Calculated properties

## Lu3NbO7 [Pnma]
HSEsol results
mean atomic volume: 12 Å³ per atom

## YSc2Pd3 [P4/mmm], at 2.5 GPa
DFT (r2SCAN) results
mean atomic volume: 19 Å³ per atom

## AuCu3-type UAl3
SevenNet-0 (machine-learned potential) results
remark: not the ground state
mean atomic volume: 19 Å³ per atom
experiment: volume = 19.23 Å³/atom (diffraction)

## Ba3ZnP2O [P4/mmm, #123]
DFT (PBEsol) results
mean atomic volume: 30 Å³ per atom

## MnRh2Ni6 [C2/m, #12]
SevenNet-0 (machine-learned potential) results
mean atomic volume: 12 Å³ per atom

## MgLaNi2Ga2 [P-3m1, #164], (0001) in-plane biaxial strain of +1.6%
vdW-DF3-opt2 results
mean atomic volume: 18 Å³ per atom

## Zn5CdGeO8 [Immm, #71]
MACE-MPA-0 (machine-learned potential) results
mean atomic volume: 11 Å³ per atom

## Nb5Pd2 [I4/mmm, #139]
hybrid DFT (HSE06) results
mean atomic volume: 17 Å³ per atom

## MnCoPd2Ni8 [I4mm]
DFT (r2SCAN) results
mean atomic volume: 12 Å³ per atom

## Pt3O8 [R-3], +2% biaxial strain in the (0001) plane
DFT (PBEsol) results
mean atomic volume: 11 Å³ per atom

## BaScAuSe3 [P21/m, #11]
PET-OMAD-S (machine-learned potential) results
mean atomic volume: 25 Å³ per atom

## ZrCoNiZn [F222], -1.5% biaxial strain in the (110) plane
PET-OMat-S (machine-learned potential) results
remark: doubtful: it relaxed to a cell whose proportions differ from the given one's by over 8%
mean atomic volume: 14 Å³ per atom

## V5CoSi2 [P-4m2, #115], [110] axis strained uniaxially by +2.4%
DFT (r2SCAN) results
mean atomic volume: 12 Å³ per atom

## AgSbF6 [Fm-3m]
SevenNet-l3i5 (machine-learned potential) results
mean atomic volume: 21 Å³ per atom
experiment: AgSbF6 (Ia-3): volume = 14.93 Å³/atom (diffraction)

## CSi4 [Imm2], +3% biaxial strain in the (001) plane
DFT (r2SCAN) results
mean atomic volume: 16 Å³ per atom

## ordered In0.25Ga0.75P0.5As0.5 [P3m1, #156]
SCAN+rVV10 results
mean atomic volume: 23 Å³ per atom